Computed values

Within r2SCAN, tetragonal GaO₄V [I4̄, #82] (remark: without LO-TO splitting) is found to have a top zone-centre optical mode of 989 1/cm.

Within r2SCAN+rVV10, CaMg2Sb2 [P-3m1] (remark: without LO-TO splitting) is found to have a top zone-centre optical mode of 253 1/cm.

Within r2SCAN+rVV10, monoclinic C₂H₈Li₂N₈O₈ [C2/c, #15] (remark: without LO-TO splitting) is found to have a top zone-centre optical mode of 3598 1/cm.

rhombohedral BBr₂KO₃Zn₂ [R32, #155] was studied in r2SCAN (remark: without LO-TO splitting), where its top zone-centre optical mode equals 1262 1/cm.

rhombohedral Ag₃F₃O₃W [R3, #146] was studied in r2SCAN (remark: without LO-TO splitting), where its top zone-centre optical mode equals 885 1/cm.

Within r2SCAN, monoclinic Ag₃P₇Sn [P2₁/m, #11] (remark: without LO-TO splitting) is found to have a top zone-centre optical mode of 467 1/cm.

Within r2SCAN, FeB [Cmcm] (remark: without LO-TO splitting) is found to have a top zone-centre optical mode of 817 1/cm.

monoclinic Ca₃Ga₂P₄ [C2/c, #15] was studied in r2SCAN (remark: without LO-TO splitting), where its top zone-centre optical mode equals 377 1/cm.

Within r2SCAN+rVV10, cubic AsK₃S₃ [P2₁3, #198] (remark: without LO-TO splitting) is found to have a top zone-centre optical mode of 366 1/cm.

La2TeO6 [P321] was studied in r2SCAN (remark: has imaginary modes; without LO-TO splitting), where its top zone-centre optical mode equals 724 1/cm.

trigonal BaK₂MnO₈V₂ [P3̄m1, #164] was studied in r2SCAN+U (remark: has imaginary modes; without LO-TO splitting), where its top zone-centre optical mode equals 913 1/cm.

Ba5SeS4 [Immm] was studied in r2SCAN+rVV10 (remark: without LO-TO splitting), where its top zone-centre optical mode equals 231 1/cm.

YTe3 [Cmcm] was studied in r2SCAN+rVV10 (remark: without LO-TO splitting), where its top zone-centre optical mode equals 161 1/cm.

orthorhombic K₂O₆S₃ [Pnma, #62] was studied in r2SCAN (remark: without LO-TO splitting), where its top zone-centre optical mode equals 1257 1/cm.

Within r2SCAN, monoclinic OS₂Tm₂ [P2₁/c, #14] (remark: without LO-TO splitting) is found to have a top zone-centre optical mode of 543 1/cm.

Within r2SCAN, orthorhombic Ca₃O₄Zn [Pmn2₁, #31] (remark: without LO-TO splitting) is found to have a top zone-centre optical mode of 549 1/cm.

Within r2SCAN, SrBi2B4O10 [P-1] (remark: without LO-TO splitting) is found to have a top zone-centre optical mode of 1458 1/cm.

monoclinic C₆H₈MnO₄ [C2/c, #15] was studied in r2SCAN+rVV10 (remark: without LO-TO splitting), where its top zone-centre optical mode equals 3102 1/cm.

tetragonal C₄CaO₄ [I4₁/amd, #141] was studied in r2SCAN (remark: without LO-TO splitting), where its top zone-centre optical mode equals 2279 1/cm.

Within r2SCAN+rVV10, pilsenite (Bi₄Te₃) (remark: without LO-TO splitting) is found to have a top zone-centre optical mode of 138 1/cm. Measurements on Bi4Te3 (R-3m) find a highest zone-centre phonon of 132.2 cm⁻¹ (film, 50 nm, Raman).

rhombohedral Co₃MgNiO₈ [R3̄m, #166] was studied in r2SCAN+U (remark: has imaginary modes; without LO-TO splitting), where its top zone-centre optical mode equals 636 1/cm.

RhSn2 [I4/mcm] was studied in r2SCAN (remark: without LO-TO splitting), where its top zone-centre optical mode equals 228 1/cm.

monoclinic C₃N₆Y₂ [C2/m, #12] was studied in r2SCAN (remark: without LO-TO splitting), where its top zone-centre optical mode equals 2103 1/cm.

monoclinic Ag₂HgS₃SnTe [Cm, #8] was studied in r2SCAN+rVV10 (remark: without LO-TO splitting), where its top zone-centre optical mode equals 339 1/cm.

Within r2SCAN, Ca3Ga3NbSi2O14 [P321] (remark: without LO-TO splitting) is found to have a top zone-centre optical mode of 997 1/cm.

Within r2SCAN, CaCu4P2 [P42/mnm] (remark: without LO-TO splitting) is found to have a top zone-centre optical mode of 315 1/cm.

Within r2SCAN, monoclinic Ba₂CuF₇ [C2/c, #15] (remark: without LO-TO splitting) is found to have a top zone-centre optical mode of 654 1/cm.

Within r2SCAN, trigonal CaCuF₆Sr [P3̄1c, #163] (remark: has imaginary modes; without LO-TO splitting) is found to have a top zone-centre optical mode of 493 1/cm.

boehmite (AlHO₂) [Cmc2₁, #36] was studied in r2SCAN+rVV10 (remark: without LO-TO splitting), where its top zone-centre optical mode equals 3302 1/cm. As measured, it has a highest zone-centre phonon of 3290 cm⁻¹ (boehmite, orthorhombic, powder, 300 K, FTIR).

Within r2SCAN+rVV10, monoclinic C₁₀H₁₀LiNO₃ [C2, #5] (remark: without LO-TO splitting) is found to have a top zone-centre optical mode of 3192 1/cm.

Within r2SCAN, CuZnPtO4 [Imma] (remark: without LO-TO splitting) is found to have a top zone-centre optical mode of 642 1/cm.

Within r2SCAN+rVV10, monoclinic SeSn [P2₁/m, #11] (remark: without LO-TO splitting) is found to have a top zone-centre optical mode of 165 1/cm.